Calculated properties

r2SCAN+U gives Li₂MnSiO₄ (Pc) a cell volume per atom of 10.6 A^3/atom. In experiments on Li2MnSiO4 (Pmn21), the volume is 10.52 Å³/atom (295 K, diffraction).
r²SCAN predicts that NaSm₂CuS₄ (Cmcm) has a cell volume per atom of 22.8 A^3/atom.
r²SCAN gives VRhIr₂ (Ama2) a cell volume per atom of 13.7 A^3/atom.
r²SCAN predicts that Y₃Rh₄P₄ (Immm) has a cell volume per atom of 16.4 A^3/atom.
r²SCAN gives PdPtGe4 (Pnc2) a cell volume per atom of 18.0 A^3/atom.
r2SCAN+U gives Cs₂CrF₆ (Fm3̄m) a cell volume per atom of 20.0 A^3/atom. Experimentally, it has a volume of 20.40 Å³/atom (diffraction).
r2SCAN+rVV10 predicts that C₇H₉AgF₄O₄S₂ (P1̄) has a cell volume per atom of 10.6 A^3/atom.
r²SCAN gives YSc₂Mg₉ (R3̄m) a cell volume per atom of 24.1 A^3/atom.
r2SCAN+rVV10 gives Eu₃InP₃ (Pnma) a cell volume per atom of 25.3 A^3/atom. Experiment gives it a volume of 26.16 Å³/atom (140 K, diffraction).
r2SCAN+rVV10 predicts that SrLa₅Sb₆ (C2/m) has a cell volume per atom of 35.2 A^3/atom.
r2SCAN+rVV10 predicts that Y4SbAs2 (Cmcm) has a cell volume per atom of 27.0 A^3/atom.
r²SCAN gives V₅Si₄ (P4₁2₁2) a cell volume per atom of 13.2 A^3/atom.
r²SCAN predicts that RhZnIn (P6̄2m) has a cell volume per atom of 16.7 A^3/atom.
r²SCAN predicts that La3AgIn (Cmcm) has a cell volume per atom of 31.6 A^3/atom.
r²SCAN gives NiRh4CuGa2 (P4/mmm) a cell volume per atom of 13.0 A^3/atom.
r2SCAN+rVV10 predicts that Na₃PaGe₂Se₆ (C2/m) has a cell volume per atom of 24.4 A^3/atom.